DFT results

Task: estimate the DFT-PBE result for TaVN2 (tantalum vanadium nitride) [P-6, no. 174] (remark: doubtful).
Answer: near-Fermi-level density of states (DOS, window half-width ≈ 0.4 eV) 0.255 states/eV per atom

Q: What does DFT-PBEsol give for Mn2IrCu intermetallic [C2/m, no. 12] (same cell size and shape as Mn2IrPd) (remark: doubtful: the average over energy may be far from the value at the Fermi level itself, and can even change the other way)?
A: The near-Fermi-level density of states (DOS, window half-width ≈ 0.4 eV) is 0.999 states/eV per atom.

Task: estimate the DFT-PBEsol result for PtNi3Ge2Si2 [Pm, no. 6] (-1% [010] uniaxial strain).
Answer: near-Fermi-level density of states (DOS, window half-width ≈ 0.4 eV) 0.304 states/eV per atom, strain energy 0.440 meV atom⁻¹ and uniaxial stress (tension positive) -1.206 GPa

Q: What does DFT-PBE give for RuCo2Ni2Si10 [R-3m] (-2% biaxial strain in the (0001) plane)?
A: The near-Fermi-level density of states (DOS, window half-width ≈ 0.4 eV) is 0.259 states/eV per atom, the strain energy is 11.91 meV atom⁻¹ and the average in-plane stress (σ_xx + σ_yy)/2 (tensile > 0) is -7.273 GPa.

Q: What does DFT (r2SCAN) give for Pt3Cd7 intermetallic [Im-3m, no. 229]?
A: The near-Fermi-level density of states (DOS, window half-width ≈ 0.4 eV) is 0.367 states/eV per atom.

Task: estimate the WC result for NiMnSb (nickel manganese antimonide) [I-4m2, no. 119] (remark: not the ground state).
Answer: near-Fermi-level density of states (DOS, window half-width ≈ 0.4 eV) 0.554 states/eV per atom and largest single-site spin moment (m_max) 3.868 μ_B
In experiments on NiMnSb (F-43m), the ordered moment is 3.85 μB (for Mn, XMCD sum rules).

Q: What does DFT-PBE give for Ta3Co8Al [C2/m] (at 4.5 GPa)?
A: The near-Fermi-level density of states (DOS, window half-width ≈ 0.4 eV) is 0.673 states/eV per atom.

Task: estimate the DFT-PBE result for TiTaNbN3 (titanium tantalum niobium nitride) [Pmm2, no. 25].
Answer: near-Fermi-level density of states (DOS, window half-width ≈ 0.4 eV) 0.433 states/eV per atom